Calculated properties

Q: What does HSE06 give for cubic intermetallic CaAg (Pm-3m, no. 221)?
A: The computed band gap E_g is 0.0 eV.

Q: What does HSE06 give for the (100) surface of tetragonal Cu2InAlTe4 (copper indium aluminum telluride) (I-4, no. 82) (15.2 Å thick)?
A: The computed band gap E_g is 1.7 eV.

Task: estimate the r2SCAN result for tetragonal intermetallic Y5NiAu4(110) (P4/mmm, no. 123) (5.0 Å thick).
Answer: computed band gap E_g 0.0 eV

Task: estimate the HSE06 result for tetragonal intermetallic RhNi4(110) (I4/mmm, no. 139) (5.4 Å thick).
Answer: computed band gap E_g 0.0 eV

Task: estimate the HSEsol result for ZrNbPd12Sb2 (I4/mmm).
Answer: computed band gap E_g 0.0 eV

Q: What does HISS give for the (110) surface of Ga2SiS (I-42d) (7.8 Å film)?
A: The computed band gap E_g is 2.0 eV.

Q: What does HSE03 give for tetragonal AgCd2AlS4 (silver cadmium aluminum sulfide) (I-42m, no. 121)?
A: The computed band gap E_g is 2.3 eV.

Q: What does PBEsol give for the (100) surface of tetragonal Y4InSe3 (yttrium indium selenide) (I4/mmm, no. 139) (11.6 Å thick)?
A: The computed band gap E_g is 0.0 eV.

Task: estimate the r²SCAN+SOC result for tetragonal BaAu3Si (barium gold silicide) (I4mm, no. 107).
Answer: computed band gap E_g 0.0 eV

Q: What does PBEsol+DMFT give for orthorhombic Co4W2Si3Ge (Amm2, no. 38)?
A: The computed band gap E_g is 0.0 eV.

Task: estimate the r2SCAN result for the (100) surface of MoNiSi (Pnma) (11.9 Å film).
Answer: computed band gap E_g 0.0 eV

Q: What does HSE06 give for orthorhombic GeSi5 (Pmn2_1, no. 31)?
A: The computed band gap E_g is 1.1 eV.

Task: estimate the HISS result for the (100) surface of Fe2PdAl2B2 (Cmmm) (7.2 Å film).
Answer: computed band gap E_g 0.0 eV

Task: estimate the HSE06 result for a two-dimensional (2D) nanosheet of monoclinic TaMn2S6 (tantalum manganese sulfide) (C2/m, no. 12) (2-layer slab).
Answer: computed band gap E_g 0.0 eV

Q: What does PBEsol give for triclinic RbSnCl2I(110) (P-1, no. 2) (13.8 Å thick)?
A: The computed band gap E_g is 2.7 eV.

Q: What does rev-vdW-DF2 give for a two-dimensional (2D) nanosheet of hexagonal ordered AgBr0.5I0.5 (P6_3mc, no. 186) (2-layer slab)?
A: The computed band gap E_g is 1.2 eV.

Task: estimate the HISS result for the (100) surface of orthorhombic CaTiN2 (calcium titanium nitride) (Pmmn, no. 59) (5.4 Å thick).
Answer: computed band gap E_g 2.9 eV

Task: estimate the HSE06 result for a slab cut parallel to the (10-10) plane of Hf6CuTe2 (hafnium copper telluride) (~13 Å thick, indexed on the ordered crystal's axes, outermost Hf replaced by Sn).
Answer: computed band gap E_g 0.0 eV

Q: What does HSE06 give for Ba4Sr3MgSi4 (Pm)?
A: The computed band gap E_g is 0.5 eV.

Task: estimate the mBEEF result for trigonal Ba3Pb2Nb4O15 (barium lead niobium oxide) (P3m1, no. 156).
Answer: computed band gap E_g 3.3 eV

Q: What does HISS give for monoclinic intermetallic PtAu3In2(100) (C2/m, no. 12) (19.0 Å thick)?
A: The computed band gap E_g is 0.0 eV.

Task: estimate the PBEsol result for rhombohedral intermetallic Ta2Mo5(10-11) (R-3m, no. 166) (11.4 Å thick).
Answer: computed band gap E_g 0.0 eV

Task: estimate the r²SCAN+SOC result for C40 niobium disilicide(11-20) (6.4 Å thick).
Answer: computed band gap E_g 0.0 eV
Experimentally, bulk NbSi2 (P6222) has a band gap of 0 eV (a metal, no gap).

Task: estimate the HSE06 result for tetragonal La2Sc2Sb2P(100) (I4/mmm, no. 139) (4.8 Å thick).
Answer: computed band gap E_g 0.0 eV

Q: What does r2SCAN give for orthorhombic Ni8Zn5HgGe2 (nickel zinc mercury germanide) (Cmmm, no. 65)?
A: The computed band gap E_g is 0.0 eV.

Q: What does sX-LDA give for a two-dimensional (2D) nanosheet of monoclinic Ge3AsP2 (C2/m, no. 12) (1-layer)?
A: The computed band gap E_g is 2.0 eV.

Task: estimate the PBEsol result for tetragonal Ti2MnRh2AuGa2 (P-4m2, no. 115).
Answer: computed band gap E_g 0.0 eV

Task: estimate the HSEsol result for rhombohedral ordered Cd0.6Hg0.4Se(11-20) (R3m, no. 160) (8.6 Å thick).
Answer: computed band gap E_g 1.7 eV

Task: estimate the HISS result for rhombohedral Sc2AsSe(11-20) (R-3m, no. 166) (5.7 Å thick).
Answer: computed band gap E_g 0.0 eV

Q: What does PBEsol+DMFT give for a slab cut parallel to the (010) plane of Ti4Fe2As3 (titanium iron arsenide) (thickness ≈ 11 Å, indexed as {10-10} in the underlying hexagonal cell, Hf substituted for the outermost Ti)?
A: The computed band gap E_g is 0.0 eV.

Q: What does HSE06+D3(BJ) give for rhombohedral SiSbSe3 (R-3, no. 148)?
A: The computed band gap E_g is 0.8 eV.

Task: estimate the r2SCAN result for TiNb2 (I4/mmm).
Answer: computed band gap E_g 0.0 eV